Computed values

Q: What does r2SCAN+rVV10 give for thallium trichlorostannate (R$\bar{3}$) (remark: without LO-TO splitting)?
A: The highest optical phonon frequency at Γ is 256 cm^-1.

Q: What does PBEsol on HSE06 bands+SOC give for β-tellurium(VI) oxide (-0.8% [0001] uniaxial strain)?
A: The isotropic average of the electron mobility at T = 300 K is 98.06 cm²/(V s), the electron mobility μ$_e$ in the loading direction at T = 300 K is 116.3 cm²/(V s) and the electron mobility μ$_e$ at 300 K averaged over directions normal to the stress axis is 88.93 cm²/(V s).

Q: What does GGA-PBEsol give for distrontium copper trioxide (Immm) (+2% [001] uniaxial strain)?
A: The cell volume per atom is 14.3 Å^3/atom.
Measurements on unstrained Sr2CuO3 (Immm) find a volume of 14.54 Å³/atom (diffraction).

Task: estimate the v2-sregTM result for Rb2ZnCl4 (I4/mmm) (on the lattice of Rb2CdCl4).
Answer: computed energy band gap 3.65 eV